Simulation summary

| compound | space group | system | theory | remark | work function Φ [eV] | observed |
|---|---|---|---|---|---|---|
| trigonal Nb2CN | P3m1, trigonal | (11-20) surface, film thickness 5.0 Å | DFT (PBE) | - | 3.90 | - |
| monoclinic TiSnSe4 | P2/m, monoclinic | 2D form, N = 2 layers | PBE+D3(BJ) | - | 5.68 | - |
| Ru | - | (0001) surface, film thickness 12.9 Å | r2SCAN+rVV10 | - | 5.15 | work function = 5.52 eV (single crystal, (0001) face, photoemission) |
| ZrNb3C2N2 | P3m1 | (11-20) surface, 7.7 Å film | DFT (r2SCAN) | - | 3.90 | - |
| tetragonal TeSe | P4/mmm, tetragonal | (110) surface, film thickness 11.6 Å | DFT (PBE) | - | 4.93 | - |
| LuThAl6 | P-6m2 | (11-20) surface, 9.4 Å film | r2SCAN+D3(BJ)-ATM | - | 3.77 | - |
| alpha-ThSi2 | - | (110) surface, film thickness 4.3 Å | DFT (r2SCAN) | - | 3.63 | - |
| C | R-3m | sheet, 2 layers | DFT-LDA | - | 4.49 | C (graphene monolayer, P63/mmc): work function = 4.4 eV (monolayer, UPS) |
| rhombohedral SnHfGe2 | R3m, rhombohedral | (11-20) surface, film thickness 17.4 Å | DFT (PBE) | doubtful: the cells may differ in a second way, such as a distortion that only some of them made, so their differences needn't come from the stated change | 4.31 | - |
| MoGeSi | I4mm | (110) surface, 6.9 Å film | DFT (PBE) | - | 4.18 | - |
| tetragonal TiMoFe2 | P4/mmm, tetragonal | (110) surface, film thickness 6.3 Å | DFT (PBE) | - | 4.46 | - |
| Au | - | (111) surface, film thickness 7.1 Å | DFT (PBEsol) | - | 5.26 | work function = 5.31 eV ((111) face) |
| tetragonal Ta2Co | I4/mcm, tetragonal | (101) surface, film thickness 7.7 Å | DFT (PBE) | - | 4.28 | - |
| rock salt HfN | - | (001) surface, film thickness 6.8 Å | PW91 | - | 2.36 | HfN (Fm-3m): work function = 3.7 eV |
| Pt2Cu3 | R-3m | (10-11) surface, 4.6 Å film | DFT (PBE) | - | 5.11 | - |
| RuCuAl4 | P4/mmm | (101) surface, 10.0 Å film | DFT (PBEsol) | - | 4.32 | - |